| formula | space group | case | theory | remark | result | experiment |
|---|---|---|---|---|---|---|
| Ba6Au2Al | Fmmm | (100) surface, 8.5 Å film | PET-OMAD-S (machine-learned potential) | - | surface energy 0.3 J/m² | - |
| Ga5AgCa6 (010) surface | Cmmm | thickness t = 7.7 Å | HSEsol | - | work function 3.5 eV | - |
| In8Zn | - | film, in (100) orientation,, around 10 Å thick, {110} surface in the parent cubic setting, substitutional Mg on the outermost In sites | PBEsol | - | computed band gap 0.0 eV | - |
| Nb2Gd2PO7 | P1 | two dopants in close proximity | PBEsol+U | doubtful: it includes the strain energy of another functional's geometry | interaction energy of the pair (negative for attraction) -3.501 eV | - |
| Al4Ni2CoFeIr4Zr4 | I-42m | - | PET-OMat-S (machine-learned potential) | - | formation energy -0.7 eV per atom | - |
| TaCuGe2 | P4/nmm | neutral Ge vacancy (next to 4 Cu and 4 Ta), 32-atom cell | r²SCAN | - | density of states within about 0.4 eV of the Fermi level 0.265 states/eV per atom | - |
| Pt4Cu | I4/m | - | optB86b-vdW | - | density of states within about 0.4 eV of the Fermi level 1.128 states/eV per atom | - |
| TiCsO6I (11-20) surface | P312 | thickness t = 7.8 Å | r²SCAN | - | electron affinity 5.3 eV | - |
| CuDyAs2 | P4/nmm | - | r²SCAN | - | volume 19 Å³ per atom | volume 18.57 Å³/atom (295 K, diffraction) |
| AlScN2 (11-20) surface | P3m1 | thickness t = 6.6 Å | mBEEF | - | computed band gap 2.7 eV | - |
| AlGa4P3Sb2 | Cm | Pb-on-Ga substitution (site 2 of 4), 1 out of 12 | MS0 | doubtful: it includes the strain energy of another functional's geometry | substitution energy 1.9 eV | - |
| Al6Cu2Ni3Co | Amm2 | neutral vacant Cu site (14-fold site), 24-atom supercell, referenced to the pure elements | MS-PBEl | doubtful: it includes the strain energy of another functional's geometry | formation energy 0.6 eV | - |
| Zn3S2Se | P6_3mc | neutral interstitial H, 48 atoms per supercell | LDA | - | computed widest gap near the Fermi level 1.290 eV; computed gap between filled and empty levels 0.000 eV | - |
| CuCo (10-11) surface | R-3m | thickness t = 4.3 Å | HISS | - | magnetic moment 1.0 μB per atom | - |
| ZnBeSe2 (010) surface | Pmn2_1 | thickness t = 7.6 Å | HSE06 | - | mean distance to the nearest neighbour 2.269 Å; distance between the film's outermost nuclei 5.905 Å; shortest distance between two atoms 2.207 Å | - |
| FePt4Pd | P4/mmm | (110) surface, 7.7 Å film | r²SCAN | - | surface energy 2.0 J/m² | - |
| Ag3Na2KP2 | R-3m | - | HISS | - | computed widest gap near the Fermi level 1.317 eV; computed gap between filled and empty levels 1.317 eV | - |
| CoPbO6At | P312 | neutral H interstitial, 27-atom cell | M06-SX | doubtful: differences from other cells or methods may come from unequal k-meshes, smearings or other settings | largest spin moment on one atom 0.358 μB | - |
| Sn3Fe13 | Pm-3m | - | r²SCAN | - | volume 13 Å³ per atom | - |
| L12 CrCo3 | Pm-3m | - | PBEsol | doubtful | bulk modulus 196 GPa | - |
| NiGeO3 | R-3 | (11-20) surface, 4.9 Å film | HSE06 | - | surface energy 1.5 J/m² | - |
| Si5Ge2CSn2 | Cm | - | PBEsol | - | density of states within about 0.4 eV of the Fermi level 0.089 states/eV per atom; energy of mixing from Si5Ge3Sn2 and Si5C3Sn2 in the Cm structure 27.97 meV/atom | - |
| Ga9Ag2Mg3 | Immm | Li-on-Ag substitution, Li doping level: 16.7% | SG4 | - | density of states within about 0.4 eV of the Fermi level 0.305 states/eV per atom | - |
| Sn2AgLa8 | C2/m | - | TM | doubtful: it includes the strain energy of another functional's geometry | formation energy -0.4 eV per atom | - |
| GaNi2Zr | - | film, in (110) orientation,, approx. thickness 8 Å, In instead of the outermost Ga | HSE03 | - | computed band gap 0.0 eV | - |
| Al2MoW (110) surface | P4mm | thickness t = 4.6 Å | HSE03+SOC | - | computed band gap 0.0 eV | - |
| MgZrPdCu | F-43m | (110) surface, 6.8 Å film | PET-OMat-S (machine-learned potential) | - | surface energy 1.3 J/m² | - |
| L12 Pd3Y (111) surface | - | thickness t = 4.7 Å | HSE06 | doubtful: it includes the strain energy of another functional's geometry | surface energy 1.4 J/m² | - |
| ZnScY2 | P4mm | neutral interstitial C, 32-atom supercell, referenced to the pure elements | r²SCAN | - | formation energy -1.4 eV | - |
| In3Pt2La3 | P-62m | - | PBEsol | - | density of states within about 0.4 eV of the Fermi level 0.648 states/eV per atom | - |
| Hf3Sn2S3Se7 | P3m1 | - | DSH | - | computed widest gap near the Fermi level 1.449 eV; computed gap between filled and empty levels 1.449 eV | - |
| Co3VZr2 (10-10) surface | P6_3/mmc | thickness t = 13.0 Å | HSE06 | - | work function 3.5 eV | - |